Calculated properties

According to WC, ZrV2C (Cmcm) has a calculated band gap of 0.00 eV. At the DFT-HSE06 level, LaZrP2 (#166) shows a calculated band gap of 0.00 eV. At the DFT-r2SCAN level, Zr2CoNiGe2 (#26) ((1,1) superlattice) shows a calculated band gap of 0.00 eV. According to DFT-r2SCAN, PdCuIn2Bi (#156) has a calculated band gap of 0.00 eV. According to DFT-HSE06, ordered GaSb0.5As0.5 (#156) ((1,1) superlattice) has a calculated band gap of 0.00 eV. Experimentally, GaSb0.5As0.5 (alloy, F-43m) has a band gap of 0.81 eV. At the DFT (LDA) level, CdZn2BiSb (#164) ((2,2) superlattice) shows a calculated band gap of 0.00 eV. At the DD-RSH-CAM level, CsAuTe (#63) shows a calculated band gap of 3.04 eV. At the DFT (LDA) level, L12 VCo3 shows a calculated band gap of 0.00 eV. According to DFT-PBEsol, ScWFe (#74) has a calculated band gap of 0.00 eV. According to vdW-DF-cx, Nb3Sb (Pm-3n) has a calculated band gap of 0.00 eV. Experiment gives it a band gap of 0 eV (a metal, no gap). According to DFT-HSE06, tetragonal scheelite BiVO4 has a calculated band gap of 3.26 eV. At the PBEsol0 level, ScInO3 (#161) shows a calculated band gap of 5.02 eV.